Compound; Symmetry; Case; Theory; Remark; Result; expt.
BaCaTi2O6; Amm2, #38; -; DFT-PBE; -; orientationally averaged effective hole mass (harmonic average) 1.349 m_0; -
In2SeS; P2_1/m, #11; -; DFT (LDA); doubtful: the gap is so narrow that the bands may be inverted; orientationally averaged effective hole mass (harmonic average) 0.230 m_0; -
TaWMo3Cu; R3m; -; EAM (force field); -; C44 89.26 GPa; -
Sr2ScS3F; I4mm; -; SevenNet-0 (machine-learned potential); without LO-TO splitting; highest optical phonon frequency at Γ 326 cm⁻¹; -
Cs; Im-3m; -; revPBE; -; bulk modulus 2 GPa; bulk modulus 2 GPa (298 K, isothermal)
CdZnTi2O6; R3, #146; -; DFT (LDA); -; computed energy band gap 3.1 eV; -
Li3TaSe2Te2; Cm; -; DFT-PBEsol; -; relative energy E_rel (reference: Cmm2 ordering) -0.002 meV per atom; -
sinoite (Si2N2O); -; under uniaxial strain of +2% in the [001] direction, other dimensions fixed; HSE06@PBE; -; computed minimum direct band gap 6.316 eV; -
SiC; Cm; -; PET-OMat-S (machine-learned potential); -; E_f 0.5 eV/atom; SiC (cubic, beta, F-43m): formation enthalpy -65.3 kJ/mol, or -0.338 eV/atom (298.15 K)
InAlO3; R3m; -; HSE06@PBE; -; computed energy band gap 3.9 eV; -
YSc2In3N6; P4mm, #99; P4mm configuration, 0% heteroatomic pairs; PET-OMAD-S (machine-learned potential); -; V/N 12 Å³/atom; -
CdGa2As2; Cmmm, #65; external pressure of 2 GPa; PBE+D3(BJ); doubtful; density of states within about 0.2 eV of the Fermi energy 0.395 states/eV per atom; -
spinel MgSc2Se4; -; -; rVV10; -; orientationally averaged effective hole mass (harmonic average) 0.405 m_0; -
Sn2ZnO3; Cmm2, #35; -; PBE+D3(BJ); -; V/N 17 Å³/atom; -
Ba2SnTiO6; P4/mmm, #123; Pmmm initial structure; PBE+U; -; relative total energy (P4/mmm phase taken as zero) 0.00 meV per atom; -
MoAs; P6_3/mmc, #194; -; LAK; -; computed energy band gap 0.0 eV; -
fluorite-type Al2Cu; Fm-3m; -3% biaxial strain in the (001) plane, other dimensions held; DFT-PBEsol; doubtful; half-trace of the in-plane stress tensor (compression negative) -8.506 GPa; -
cubic CsPbBr3; Pm-3m, #221; under uniaxial strain of -2.4% in the [111] direction, other dimensions fixed; PBE+D3(BJ); -; computed energy band gap 1.4 eV; -
IrNiSi; F-43m, #216; -; DFT-PBEsol; -; "density of states within about 0.2 eV of the Fermi energy 0.810 states/eV per atom; mean Fermi velocity ⟨vF⟩ 3.627 10⁵ m/s"; -
MoSeTe; -; two-dimensional (2D) nanosheet, strained +1.5% along both in-plane axes; DFT-PBE; -; minimum optical phonon frequency ω_min at the Γ point (imaginary modes negative) 132.2 cm⁻¹; -
Cd3ZnS4; Pm, #6; biaxial ε∥ = -0.5%, (001) plane; DFT-PBEsol; -; "orientationally averaged effective hole mass (harmonic average) 0.312 m_0; E_strain 0.544 meV per atom; half-trace of the in-plane stress tensor (compression negative) -0.548 GPa"; -
Li4GeO4; P-1, #2; -; rigid-ion Morse (force field); -; V/N 10 Å³/atom; Li4GeO4 (Cmcm): volume 9.60 Å³/atom (diffraction)
Cr3Fe3C; Fd-3m, #227; -; DFT-PBE; -; V/N 10 Å³/atom; -
Mo2Ga3; P4/m, #83; -; DFT-PBE; -; E_f 0.0 eV/atom; -
Sn2GeSi3N8; Pm, #6; (001)-plane biaxial strain: -3%, cell clamped out of plane; DFT-PBEsol; -; effective mass of electrons 0.38 m_0; -
TiTeSe; P3m1, #156; with the lattice vectors of PdTeSe; DFT (LDA); doubtful; density of states within about 0.2 eV of the Fermi energy 0.583 states/eV per atom; -
Zr4HfO10; Immm, #71; external pressure of 6 GPa; DFT-PBEsol; doubtful; orientationally averaged effective hole mass (harmonic average) 0.707 m_0; -
NbTiSi2; Pmmm; -; DFT-PBE; -; "transverse elastic wave velocity in the polycrystal 3.449 km/s; elastic-constant Debye temperature TD 462.7 K"; -
TaNb3O8; Cmmm, #65; ε_[001] = +0.5%, uniaxial; DFT-PBE; -; computed energy band gap 0.0 eV; -
HfMo2CN2; P3m1; -; DFT-PBE; doubtful: it includes the strain energy of another functional's geometry; E_f -0.5 eV/atom; -
SnSSe; -; two-dimensional (2D) nanosheet, -1.2% uniaxial strain along the shortest lattice vector; GLLB-SC; -; effective mass of electrons 0.36 m_0; -
MgCd2Te3; P6_3mc, #186; -; AM05; -; V/N 35 Å³/atom; -